Simulation summary

crystal	space group	system	theory	remark	result	measured
Sn8SSe5Te2	Pm	on the lattice of Ge8SSe5Te2	rev-vdW-DF2	-	electronic density of states near the Fermi level (within about 0.4 eV) 0.100 states/eV per atom	-
LiNbO2	P63/mmc	(11-20)-plane biaxial strain: +2%	PBEsol	-	lattice parameter along the a axis 2.930 angstrom; cell parameter along the c axis 10.60 angstrom; ρ 5.635 g/cc; average nearest-neighbor distance ⟨d_NN⟩ 2.125 angstrom; shortest O nearest-neighbour distance 2.124 angstrom; distance from O to its farthest first-shell neighbor 2.182 angstrom	unstrained LiNbO2 (P63/mmc): a = 2.921, c = 10.459 Å (diffraction)
HfPtSi	Pnma	(001)-plane biaxial strain: +1.5%	PET-OMat-S+D3(BJ) (machine-learned potential)	without LO-TO splitting	maximum zone-center phonon frequency (no LO-TO splitting) 384 cm^-1	-
CuBr	I41/amd	-	PBE+D3(BJ)	-	ρ 5.002 g/cc; average nearest-neighbor distance ⟨d_NN⟩ 2.264 angstrom; lattice parameter along the a axis 6.350 angstrom; cell parameter along the c axis 9.448 angstrom; average distance from the Cu site to its 2 nearest neighbors 2.264 angstrom	CuBr (F-43m): density = 5.1 g/cm³
YCrO3	Pnma	(100)-plane biaxial strain: +2%	r2SCAN	not the ground state; doubtful: the k-points may have missed a band edge, or a crossing of bands	effective mass of electrons 1.63 mₑ	-
Y2Re4SiGeC2	Amm2	-	PBEsol	-	cell volume per atom 15.5 Å³/atom	-
Rb2PdC2	P-3m1	-	GW (G0W0 from PBE)	-	calculated lowest direct bandgap 2.122 eV	smallest direct gap = 2.77 eV (powder, diffuse reflectance)
MnZn3	Pm-3m	on the lattice of MnNi3	PBE	-	electronic density of states near the Fermi level (within about 0.2 eV) 0.406 states/eV per atom; mean magnitude of the group velocity on the Fermi surface 4.132 10⁵ m/s; spin polarization near the Fermi level 9.20 %; largest atomic spin magnetic moment 1.720 Bohr magnetons	unstrained MnZn3 (α): ordered moment = 2.5 μB (for Mn, neutron diffraction)
Nb3TaCN3	Pmm2	fixed Nb3VCN3 cell	PBE	-	electronic density of states near the Fermi level (within about 0.2 eV) 0.455 states/eV per atom	-
α-quartz SiO2	P3221	+0.5% biaxial strain in the (0001) plane	PET-OMAD-S+D3(BJ) (machine-learned potential)	-	E_strained − E_unstrained 0.155 meV/atom; average in-plane stress (σ_xx + σ_yy)/2 (tensile > 0) 0.400 GPa	-
Hf2S3Se	-	two-dimensional crystal	PBE	-	ionization potential 6.02 eV	-
Al	P6/mmm	-	PW91	-	calculated E_gap 0.00 eV	Al (phase not stated): band gap = 0 eV (a metal, no gap)
Na2SrGeS4	I-42m	under uniaxial strain of +1.5% in the [001] direction	r2SCAN	-	cell volume per atom 24.2 Å³/atom	unstrained Na2SrGeS4 (R3c): volume = 23.15 Å³/atom (296 K, diffraction)
CuAlO2	P4/mmm	-	PBE+D3(BJ)	-	electronic density of states near the Fermi level (within about 0.2 eV) 0.263 states/eV per atom; mean magnitude of the group velocity on the Fermi surface 1.796 10⁵ m/s	-
Ca2TiSbO6	P4/mmm	-	SevenNet-0 (machine-learned potential)	without LO-TO splitting	maximum zone-center phonon frequency (no LO-TO splitting) 578 cm^-1	-
InGaN2	P3m1	-	HSE06	-	calculated lowest direct bandgap 1.089 eV	In0.5Ga0.5N (alloy, wurtzite, P63mc): band gap = 1.75 eV (film, 295 K, optical absorption)